Computed values

According to HSE06, the (100) surface of NbNiSi2 (space group P4/nmm) (5.3-Å-thick slab) has a calculated VBM–CBM gap of 0.0 eV.
According to SOGGA, BiIn3S2SeTe3 (space group Imm2) has a DOS within ~0.4 eV of EF of 0.407 states/eV per atom.
At the PET-OMAD-S (machine-learned potential) level, a neutral Hf-on-Pd antisite in SrHfPd2 (space group P4/mmm) (32-atom cell, from the pure elements) shows a defect formation energy of 3.1 eV.
At the HSE06 level, a neutral cesium antisite on the rubidium site (site 1 of 3) in Cd2CsRb3Sn2 (space group Pm) (supercell of 32 atoms) shows a calculated widest DOS gap near the Fermi level EF of 0.605 eV and a calculated E_LUMO − E_HOMO of 0.605 eV.
At the GAM level, Mo8Cr4S8AsSe15 (space group P3m1) (remark: doubtful: the moment doesn't fit the electron count, so bands are partly filled on this k-mesh) shows a largest atomic spin magnetic moment of 2.735 Bohr magnetons.
According to r2SCAN, hafnium substituting for tantalum in NbTaW2 (space group P4/mmm) (1-in-8 replacement) has a substitutional energy of 0.7 eV.
According to LDA, palladium substituting for ruthenium (site 1 of 2) in Al6CoRh2Ru3 (space group C2/m) (1-in-6 replacement) (remark: doubtful: it includes the strain energy of another functional's geometry) has a substitutional energy of -0.8 eV.
According to r2SCAN+D4, the (100) surface of Al3Ga2InP6 (space group C2) (17.6-Å-thick slab) has a calculated lowest direct bandgap of 1.490 eV.
According to HISS+SOC, the (100) surface of BaBiFMg (space group P4/nmm) (11.6-Å-thick slab) has a calculated VBM–CBM gap of 1.0 eV. In the lab, bulk BaBiFMg (LaOAgS-type (1111) tetragonal, P4/nmm) shows a band gap of 0.9 eV (powder, diffuse reflectance).
According to r2SCAN, the (001) surface of AlCu4Ti2W (space group P2_1/m) (11.3-Å-thick slab) has an avg. NN distance rNN of 2.561 Å, a slab thickness between the outermost nuclei of 9.623 Å and a minimum nearest-neighbour distance of 2.521 Å.
According to optB86b-vdW, Pd12CuSn3 (space group P4/mmm) has a DOS within ~0.4 eV of EF of 0.711 states/eV per atom.
At the MACE-MPA-0 (machine-learned potential) level, tungsten substituting for molybdenum in Al5Mo (space group P6_322) (1-in-6 replacement) shows a substitutional energy of 0.5 eV.